First-principles data

1. K₂CaCd₂Te₄ (space group C2/m): PBEsol+D3 theoretical VBM–CBM gap 1.2 eV
2. Hf₂Ti₂C₃ (space group I4/mmm), keeping the Hf₂Mo₂C₃ lattice: DFT-HSE06 theoretical VBM–CBM gap 0.0 eV
3. NaSrP (space group P6̄2m), keeping the NaBaP lattice: GW (G₀W₀@PBEsol) theoretical VBM–CBM gap 1.6 eV
4. AGSe (space group P4₂/m): DD-PBE0 theoretical VBM–CBM gap 3.6 eV [measured: AgGaSe2 (I-42d): band gap 1.8 eV (powder, optical band gap)]
5. BaCa₃Si₈ (space group R32): DFT (LDA) theoretical VBM–CBM gap 0.0 eV
6. AgCd₂InS₄ (space group I4̄2m): DFT-HSE06 theoretical VBM–CBM gap 1.8 eV
7. Li2YScS4 (space group P2/m): DFT-HSE06 theoretical VBM–CBM gap 2.7 eV
8. Y₂LuInO (space group P4/mmm), under 15 GPa: DFT-HSE06 theoretical VBM–CBM gap 0.0 eV
9. SnSi₁₁ (space group Pmm2): DFT-r2SCAN theoretical VBM–CBM gap 0.4 eV
10. C2H6Zn (space group P21/c), at 2 GPa: HSE06+D3 theoretical VBM–CBM gap 5.4 eV
11. Co₂PbGe₂ (space group P3̄m1): DFT-r2SCAN theoretical VBM–CBM gap 0.0 eV
12. bismuth(III) oxide (space group R3̄c): DFT (LDA) theoretical VBM–CBM gap 1.8 eV [measured: Bi2O3 (phase not stated): band gap 2.8 eV (n-type electrode)]
13. GaAlBAs₃ (space group P3m1), biaxially strained by +3% in the (0001) plane: DFT-HSE06 theoretical VBM–CBM gap 0.8 eV
14. Zn2PN3 (space group Cmc21), +1% uniaxial strain along [100]: WC theoretical VBM–CBM gap 2.6 eV [measured: Zn2PN3 (Cmc21): optical gap 3.7 eV (at an unstated temperature, by diffuse reflectance spectroscopy, on a powder)]
15. BaSiTeO₆ (space group P6̄c2): DFT-HSE06 theoretical VBM–CBM gap 5.2 eV
16. Mg₄ZnGa (space group P4/mmm): HSE12+SOC theoretical VBM–CBM gap 0.0 eV
17. Ir₃Co (space group Pm3̄m): DFT-HSE06 theoretical VBM–CBM gap 0.0 eV
18. LaBrI2 (space group Cmcm), +3% biaxial strain in the (010) plane, other dimensions held: HSE06+D3 theoretical VBM–CBM gap 3.6 eV
19. Ca₂CdIBr₅ (space group Cm), uniaxial ε_[010] = +2.4%, ε⊥ = 0: r2SCAN+D4 theoretical VBM–CBM gap 3.2 eV
20. Hf₂P₂TeSe (space group Imm2): LDA (VWN) theoretical VBM–CBM gap 0.0 eV
21. aluminium arsenate (space group Cmcm), keeping the AlPO₄ lattice: evGW@r2SCAN theoretical VBM–CBM gap 7.4 eV
22. calcium peroxide (space group Immm): DFT-HSE06 theoretical VBM–CBM gap 4.1 eV
23. K₂PbBi₂ (space group Ibam): optB86b-vdW theoretical VBM–CBM gap 0.0 eV
24. Sr3ZnO4 (space group Cmmm): DFT-HSE06 theoretical VBM–CBM gap 3.5 eV
25. Y₄AlGa₃O₁₂ (space group P1̄): DFT-HSE06 theoretical VBM–CBM gap 6.3 eV
26. KAuSe2O8 (space group P-1), on the lattice of RbAuSe2O8: PBE0 theoretical VBM–CBM gap 4.4 eV
27. AgAsCO (space group P2₁/m): HSEsol theoretical VBM–CBM gap 1.9 eV
28. Ba₂HgO₃ (space group R3̄m): DFT-HSE06 theoretical VBM–CBM gap 3.5 eV
29. In₄P₃Sb (space group I4̄2m): TASK theoretical VBM–CBM gap 1.2 eV
30. Ag₂ZnSiTe₄ (space group I4̄): DFT (LDA) theoretical VBM–CBM gap 0.6 eV
31. Hf₃TiGe₂ (space group Fmm2): DFT-r2SCAN theoretical VBM–CBM gap 0.0 eV
32. Ca₂GeSe₄ (space group Ama2): DFT-HSE06 theoretical VBM–CBM gap 2.6 eV